Calculated properties

WC run on Zr2TaC3 in I4/mmm finished: density of states within about 0.2 eV of the Fermi level = 0.244 states/eV per atom
SCAN run on ZnCo2Ge in Fm-3m finished: density of states within about 0.2 eV of the Fermi level = 0.474 states/eV per atom, mean Fermi velocity = 5.448 10⁵ m/s, largest spin moment on one atom = 0.619 μB
rSCAN run on TaMoN2 in P63/mmc finished: density of states within about 0.2 eV of the Fermi level = 0.316 states/eV per atom
DFT (LDA) run on ordered TiI1.5Br1.5 in Pm, lattice parameters set to Zr2I3Br3 values finished: density of states within about 0.2 eV of the Fermi level = 0.854 states/eV per atom, spin polarisation near the Fermi level = 73.36 %, largest spin moment on one atom = 0.228 μB
DFT-PBE run on ZrTiN2 in R-3m, -3.6% uniaxial strain along [11-20] finished: density of states within about 0.2 eV of the Fermi level = 0.392 states/eV per atom, energy relative to the unstrained cell = 17.20 meV/atom, uniaxial stress, positive in tension = -14.11 GPa
r2SCAN+rVV10 run on WAs2 (tungsten diarsenide) in C2/m, lattice parameters set to NbAs2 values finished: density of states within about 0.2 eV of the Fermi level = 0.424 states/eV per atom
DFT (LDA) run on hcp aluminum, under +4.5% shear between [1-100] and [11-20] (remark: doubtful: the differences between the cells may be largely numerical noise or rounding) finished: density of states within about 0.2 eV of the Fermi level = 0.418 states/eV per atom, mean Fermi velocity = 14.83 10⁵ m/s
WC run on V3Nb2C5 in I4/mmm finished: density of states within about 0.2 eV of the Fermi level = 0.537 states/eV per atom
DFT-PBE run on Ni3Sn2Sb2 in Cm finished: density of states within about 0.2 eV of the Fermi level = 0.407 states/eV per atom
DFT-PBEsol run on TaNbNi2Al4 in Cm, under an applied pressure of 10 GPa finished: density of states within about 0.2 eV of the Fermi level = 0.745 states/eV per atom
LAK run on Mg3Ir in P63/mmc (remark: doubtful) finished: density of states within about 0.2 eV of the Fermi level = 0.300 states/eV per atom
TPSS run on Cs2InCoF6 in Fm-3m finished: density of states within about 0.2 eV of the Fermi level = 0.890 states/eV per atom, spin polarisation near the Fermi level = -94.20 %, largest spin moment on one atom = 2.481 μB
DFT-PBE run on L10 iron palladium finished: density of states within about 0.2 eV of the Fermi level = 0.690 states/eV per atom, mean Fermi velocity = 4.634 10⁵ m/s, spin polarisation near the Fermi level = -61.86 %, largest spin moment on one atom = 2.963 μB, energy relative to the CuPt type structure = -71.71 meV/atom; vs experiment: ordered moment 3.01 μB (for Fe, extrapolated from room temperature to 0 K, by neutron diffraction)
DFT-PBE run on CaTiAsBr in Pmm2 finished: density of states within about 0.2 eV of the Fermi level = 0.776 states/eV per atom, mean Fermi velocity = 2.653 10⁵ m/s, spin polarisation near the Fermi level = 73.00 %, largest spin moment on one atom = 1.445 μB
LDA (VWN) run on CrMoN2 in P63/mmc, biaxially strained by +3.6% in the (0001) plane, cell otherwise fixed finished: density of states within about 0.2 eV of the Fermi level = 0.695 states/eV per atom
AM05 run on CaBAs in C2/m, -2.4% biaxial strain in the (001) plane finished: density of states within about 0.2 eV of the Fermi level = 0.686 states/eV per atom
rev-vdW-DF2 run on GeIn2Te4 in R3m finished: density of states within about 0.2 eV of the Fermi level = 0.258 states/eV per atom
DFT-PBE run on CuPt-ordered GaAs0.5Sb0.5 in R3m, -1.5% axial strain in the [0001] direction finished: density of states within about 0.2 eV of the Fermi level = 0.030 states/eV per atom, energy relative to the unstrained cell = 2.301 meV/atom, uniaxial stress, positive in tension = -1.579 GPa
DFT (LDA) run on rock-salt titanium nitride finished: density of states within about 0.2 eV of the Fermi level = 0.393 states/eV per atom, mean Fermi velocity = 7.433 10⁵ m/s
TPSS run on VO2 in P42/mnm, on the lattice of SnO2 finished: density of states within about 0.2 eV of the Fermi level = 0.894 states/eV per atom, spin polarisation near the Fermi level = 100 %, largest spin moment on one atom = 1.228 μB
DFT-PBE run on Ti3Co3GeSi2 in P-62m, +2% axial strain in the [1-100] direction finished: density of states within about 0.2 eV of the Fermi level = 0.793 states/eV per atom, spin polarisation near the Fermi level = 3.80 %, largest spin moment on one atom = 0.154 μB, energy relative to the unstrained cell = 3.359 meV/atom, uniaxial stress, positive in tension = 3.989 GPa
DFT-r2SCAN run on PtAu in R-3m, +1.6% isotropic strain within the (0001) plane finished: density of states within about 0.2 eV of the Fermi level = 0.582 states/eV per atom, mean Fermi velocity = 6.327 10⁵ m/s
DFT-PBEsol run on Ni4SiGe3 in Pm, +2% uniaxial strain along [010] finished: density of states within about 0.2 eV of the Fermi level = 0.289 states/eV per atom, uniaxial stress, positive in tension = 2.088 GPa
DFT-PBE run on Ba2TiTaO6 in Fm-3m finished: density of states within about 0.2 eV of the Fermi level = 0.251 states/eV per atom
rSCAN run on NbMo2 in P-3m1 finished: density of states within about 0.2 eV of the Fermi level = 0.504 states/eV per atom
BLYP run on SrHfTe6, 2D form finished: density of states within about 0.2 eV of the Fermi level = 0.465 states/eV per atom
DFT-r2SCAN run on V3BiSb in R-3m, +1% biaxial strain in the (0001) plane finished: density of states within about 0.2 eV of the Fermi level = 1.019 states/eV per atom, energy relative to the unstrained cell = 2.491 meV/atom, mean in-plane stress, positive in tension = 2.036 GPa
DFT-r2SCAN run on NbC (niobium carbide) in P63/mmc, under an applied pressure of 10 GPa finished: density of states within about 0.2 eV of the Fermi level = 0.432 states/eV per atom
DFT-r2SCAN run on Hg2AuBi in F-43m, at 3 GPa finished: density of states within about 0.2 eV of the Fermi level = 0.485 states/eV per atom, mean Fermi velocity = 8.426 10⁵ m/s
DFT-PBEsol run on NiCu5 in C2/m, +2% biaxial strain in the (001) plane finished: density of states within about 0.2 eV of the Fermi level = 0.421 states/eV per atom, energy relative to the unstrained cell = 7.152 meV/atom
DFT-PBEsol run on hcp copper, -2% isotropic strain within the (0001) plane finished: density of states within about 0.2 eV of the Fermi level = 0.319 states/eV per atom, mean Fermi velocity = 10.21 10⁵ m/s, energy relative to the unstrained cell = 10.96 meV/atom, mean in-plane stress, positive in tension = -7.839 GPa
DFT-r2SCAN run on Hf2Ti2CN3 in R-3m, lattice parameters set to Hf2Zr2CN3 values finished: density of states within about 0.2 eV of the Fermi level = 0.350 states/eV per atom